Computed values

revPBE run on ordered W0.5Mo0.5SeTe (P-6m2) finished: hole mass (harmonic mean over directions) = 1.017 m_e
revTPSS run on Ca2Br3Cl (Pm), +2.4% uniaxial strain along [001], other dimensions held finished: hole mass (harmonic mean over directions) = 1.655 m_e
PBE run on GdScO3 (gadolinium scandate) (Pmm2) (remark: doubtful) finished: hole mass (harmonic mean over directions) = 1.107 m_e
SCAN run on ordered Ge0.5Si0.5O2 (F-43m), on the lattice of SnSiO4 (remark: doubtful) finished: hole mass (harmonic mean over directions) = 1.854 m_e
PBEsol+U run on Be2Zn3Se2Te3 (R3m) finished: hole mass (harmonic mean over directions) = 0.286 m_e
GLLB-SC run on PbSi7C8 (P3m1) finished: hole mass (harmonic mean over directions) = 0.639 m_e
r2SCAN+D3(BJ) run on AlF3 (aluminum trifluoride) (Pm-3m), -1% biaxial strain in the (001) plane (remark: doubtful) finished: hole mass (harmonic mean over directions) = 2.256 m_e
PBEsol run on ordered Ga0.75Al0.25P0.5Sb0.5 (Amm2) (remark: doubtful: the gap is so narrow that the bands may be inverted) finished: hole mass (harmonic mean over directions) = 0.087 m_e
PBE run on WS2 (P63/mmc), +3.6% biaxial strain in the (0001) plane finished: hole mass (harmonic mean over directions) = 0.530 m_e [expt.: WS2 (single layer, P63/mmc): hole mass = 0.4 m_e (monolayer, film, 110 K, ARPES)]
PBEsol run on CdPtH6 (R-3) (remark: doubtful) finished: hole mass (harmonic mean over directions) = 0.385 m_e
r2SCAN run on Ti2N2O (Cmc21) (remark: doubtful) finished: hole mass (harmonic mean over directions) = 1.885 m_e
PBEsol run on Sn3SiS2Se6 (P-3m1) (remark: doubtful: the gap is so narrow that the bands may be inverted) finished: hole mass (harmonic mean over directions) = 1.208 m_e
PBEsol run on YInGa2O6 (R3) finished: hole mass (harmonic mean over directions) = 1.928 m_e
PBE+D3(BJ) run on Ga2TeSe (P3m1), -0.8% biaxial strain in the (0001) plane finished: hole mass (harmonic mean over directions) = 0.149 m_e, energy relative to the unstrained cell = 1.184 meV/atom, mean in-plane stress, positive in tension = -0.785 GPa
PBE run on CsRbCa2I6 (P4/mmm) (remark: doubtful) finished: hole mass (harmonic mean over directions) = 1.032 m_e
PBEsol run on CuPt-ordered In0.5Ga0.5P (R3m), +1.5% biaxial strain in the (0001) plane finished: hole mass (harmonic mean over directions) = 0.163 m_e, energy relative to the unstrained cell = 4.714 meV/atom, mean in-plane stress, positive in tension = 2.227 GPa
PBEsol run on Ba2BiTaO6 (R-3), +2% uniaxial strain along [0001], other dimensions held (remark: doubtful) finished: hole mass (harmonic mean over directions) = 0.406 m_e
PBE run on YGa3Al2N6 (Cm) finished: hole mass (harmonic mean over directions) = 1.196 m_e
PBEsol run on La5YO9 (Cm), -2.4% biaxial strain in the (010) plane finished: hole mass (harmonic mean over directions) = 2.182 m_e, energy relative to the unstrained cell = 9.477 meV/atom, mean in-plane stress, positive in tension = -3.998 GPa
PBEsol run on K2Y2S3O (Pm) finished: hole mass (harmonic mean over directions) = 0.629 m_e
rSCAN run on cubic cadmium(II) fluoride, at 12 GPa finished: hole mass (harmonic mean over directions) = 2.777 m_e
LDA+U run on AuCuO4Br2, isolated sheet finished: hole mass (harmonic mean over directions) = 0.846 m_e
revPBE run on HgZn5S6 (P3m1) finished: hole mass (harmonic mean over directions) = 0.533 m_e
PBEsol run on BaPbZr2O6 (Amm2), -2% biaxial strain in the (100) plane (remark: doubtful) finished: hole mass (harmonic mean over directions) = 1.400 m_e